Simulation summary

When MgTe6Zn5 (P3m1, no. 156) is calculated with evGW@r2SCAN, the calculated energy band gap is 2.83 eV. When AsMg4P2Rb (P4/mmm, no. 123) (+1.2% uniaxial strain parallel to [100]) is calculated with DFT-LDA, the calculated energy band gap is 0.96 eV. When C3Si2Zr (Imm2, no. 44) is calculated with EV93, the calculated energy band gap is 0.55 eV. When Al2BInN4 (P-42m, no. 111) (at p = 2.5 GPa) is calculated with HSE06 hybrid DFT, the calculated energy band gap is 3.40 eV. We ran HISS+SOC on GaTi2 (Cmcm, no. 63) and found that its calculated energy band gap is 0.00 eV. We ran HSE06 hybrid DFT on cubic O2Zr (Fm-3m, no. 225) and found that its calculated energy band gap is 4.94 eV. Experimentally, it has a band gap of 5.8 eV (cubic fluorite, indirect). We ran HSE06 hybrid DFT on BaLa2HfO6 (R3) and found that its calculated energy band gap is 5.27 eV. When In4Al3As2Bi5 (R3m) (on the lattice of In4Al3As2Sb5) is calculated with HSE06 hybrid DFT, the calculated energy band gap is 0.00 eV. We ran GGA-PBEsol on PdPt3Sc4Zn2 (Cm, no. 8) and found that its calculated energy band gap is 0.00 eV. We ran HISS on Al5As2P2Sb (R3m, no. 160) and found that its calculated energy band gap is 1.10 eV. When Sn2Ge3Si3 (Pm) is calculated with HSE06 hybrid DFT, the calculated energy band gap is 0.54 eV. We ran AM05 on CaSe6Sr (P-4, no. 81) and found that its calculated energy band gap is 0.90 eV. When LuSnTi (P4/nmm, no. 129) is calculated with HSE06 hybrid DFT, the calculated energy band gap is 0.00 eV. We ran HSE06 hybrid DFT on AlAs2In3Sb2 (Cmm2, no. 35) (+1% uniaxial strain parallel to [010]) and found that its calculated energy band gap is 0.47 eV. We ran HSE06 hybrid DFT on O5Sr4Zn (I4, no. 79) and found that its calculated energy band gap is 4.14 eV. When monoclinic Pt3Si is calculated with HSE06 hybrid DFT, the calculated energy band gap is 0.00 eV. When Hf3Pd2 (I4/mmm) is calculated with r2SCAN meta-GGA, the calculated energy band gap is 0.00 eV. We ran r2SCAN meta-GGA on LaNiSb2 (P4/nmm, no. 129) (-0.5% (110) biaxial strain) and found that its calculated energy band gap is 0.00 eV. When GeSe2 (I-42d, no. 122) (+1.5% (110) biaxial strain) is calculated with HSE06 hybrid DFT, the calculated energy band gap is 2.63 eV. In experiments on unstrained GeSe2 (amorphous), the optical gap is 2.24 eV (298 K, approximate). When GaRhV6 (Pm-3, no. 200) is calculated with r2SCAN meta-GGA, the calculated energy band gap is 0.00 eV. When V4AuGa (Cmmm) is calculated with HSE06 hybrid DFT, the calculated energy band gap is 0.00 eV. We ran HSE06+D3(BJ) on BiBrIPTe2 (Pm, no. 6) and found that its calculated energy band gap is 0.84 eV. When RbAgSc2S4 (P-6m2) is calculated with DSH, the calculated energy band gap is 3.38 eV. When MgPb5Te7Zn (R3m, no. 160) (in the MgCd5ZnTe7 lattice) is calculated with HSE06 hybrid DFT, the calculated energy band gap is 0.59 eV. We ran AM05 on AlO3Pb (P-31m, no. 162) (uniaxially strained by +1% along [11-20], zero transverse strain) and found that its calculated energy band gap is 0.28 eV. We ran GGA-PBEsol on Ni5Pt (P-6m2, no. 187) and found that its calculated energy band gap is 0.00 eV. We ran GFN1-xTB (tight binding) on SeZr2 (P6_3/mmc, no. 194) (+0.5% (11-20) biaxial strain) (remark: doubtful: it relaxed to a cell whose proportions differ from the given one's by over 8%) and found that its calculated energy band gap is 0.00 eV. When Ag2CO3 (P2_1/m, no. 11) (+1.5% (010) biaxial strain) is calculated with AM05, the calculated energy band gap is 0.48 eV. In the lab, unstrained Ag2CO3 (monoclinic, P21/m) shows a band gap of 2.5 eV. We ran WC on A15 GaV3 (in the V3Al lattice) and found that its calculated energy band gap is 0.00 eV. Measurements on unstrained GaV3 (Pm-3n) find a band gap of 0 eV (a metal, no gap). When Cs2PdSe2 (Immm) is calculated with DD-r2SCANH, the calculated energy band gap is 2.10 eV. When O6TaYZr (P4_2nm, no. 102) is calculated with HSE06 hybrid DFT, the calculated energy band gap is 4.90 eV. We ran TASK on GeSb2Se4 (R-3m, no. 166) (-0.75% uniaxial strain parallel to [0001]) and found that its calculated energy band gap is 0.62 eV.